First-principles data

Task: estimate the r²SCAN+rVV10 result for In6SnS8 (Fm-3m).
Answer: shear modulus 29 GPa and Young's modulus 77 GPa

Q: What does r2SCAN give for IrSi3As3 (Cm, monoclinic)?
A: The volume is 19 Å³/atom.

Task: estimate the r²SCAN+rVV10 result for P2S3 (C2, monoclinic).
Answer: shear modulus 10.8 GPa and Young's modulus 27.3 GPa

Task: estimate the r2SCAN result for MgAl2O4 (magnesium aluminum oxide) (R-3, rhombohedral).
Answer: volume 12 Å³/atom
When MgAl2O4 (Fd-3m) is measured, the volume is 9.42 Å³/atom (diffraction).